According to PBE0, ScGaO3 (space group C2/m) has an atomic volume of 11.8 Å³ per atom.

According to DFT (r2SCAN), ZrW₃N₄ (space group #221) has an atomic volume of 10.6 Å³ per atom.

At the DFT (r2SCAN) level, orthorhombic LiGaSe₂ shows an atomic volume of 23.4 Å³ per atom. Experiment gives it a volume of 22.98 Å³/atom (diffraction).

At the DFT (r2SCAN) level, Sb₈Te₉ (space group #166) shows an atomic volume of 33.8 Å³ per atom. As measured, it has a volume of 31.85 Å³/atom (293 K, diffraction).

According to DFT (r2SCAN), 1T-ZrS₂ has an atomic volume of 24.0 Å³ per atom.

At the hybrid DFT (HSE06) level, Mg6ZrO8 (space group Fm-3m) shows an atomic volume of 10.5 Å³ per atom.

At the DFT (r2SCAN) level, C15 YCo₂ shows an atomic volume of 15.4 Å³ per atom. Experiment gives YCo2 (Fd-3m) a volume of 15.65 Å³/atom (diffraction).

At the DFT (r2SCAN) level, Tb₄IrAg (space group #216) shows an atomic volume of 25.6 Å³ per atom.

At the DFT (r2SCAN) level, Ca4RhIn (space group P-1) shows an atomic volume of 29.7 Å³ per atom.

According to r2SCAN+rVV10, Bi₃Te₂Se₂ (space group #12) has an atomic volume of 32.8 Å³ per atom.

According to HSEsol, Sn₂Te₅ (space group #12) has an atomic volume of 30.6 Å³ per atom.

According to r2SCAN+rVV10, In₄GeSb₂Te (space group #121) has an atomic volume of 33.5 Å³ per atom.

According to DFT (r2SCAN), BaReN₃ (space group #15) has an atomic volume of 18.9 Å³ per atom.

At the DFT (r2SCAN) level, TiGeSb (space group #129) shows an atomic volume of 18.9 Å³ per atom. When it is measured, the volume is 18.76 Å³/atom (295 K, diffraction).

At the DFT (r2SCAN) level, CsSrHg₄ (space group #191) shows an atomic volume of 34.8 Å³ per atom.

According to DFT (r2SCAN), Ba₃Sr₄O₇ (space group #166) has an atomic volume of 18.9 Å³ per atom.

According to DFT (r2SCAN), NbTcAl (space group #38) has an atomic volume of 15.8 Å³ per atom.

At the HSE06+D3 level, TlTaSe₃ (space group #62) shows an atomic volume of 24.3 Å³ per atom.

According to DFT (r2SCAN), Pt₄Ag (space group #166) has an atomic volume of 15.6 Å³ per atom.

At the DFT (r2SCAN) level, La2Fe2Se5 (space group Cmc21) shows an atomic volume of 23.5 Å³ per atom.

According to DFT (r2SCAN), alpha-SrAl₂O₄ has an atomic volume of 13.7 Å³ per atom. In experiments on it, the volume is 13.71 Å³/atom (diffraction).

According to r2SCANh, brownmillerite Sr₂In₂O₅ (space group #46) has an atomic volume of 15.5 Å³ per atom. As measured, it has a volume of 15.46 Å³/atom (diffraction).

At the DFT (r2SCAN) level, Ag₂GeSeS₂ (space group #9) shows an atomic volume of 23.1 Å³ per atom.

According to DFT (r2SCAN), ZnInGeAs3 (space group Cm) has an atomic volume of 24.5 Å³ per atom.